First-principles data

Q: What does WC give for Ag2Se (Cmcm, orthorhombic)?
A: The theoretical lowest direct band-gap energy E_dir is 0.413 eV.
As measured, Ag2Se (P212121) has a band gap of 0.15 eV.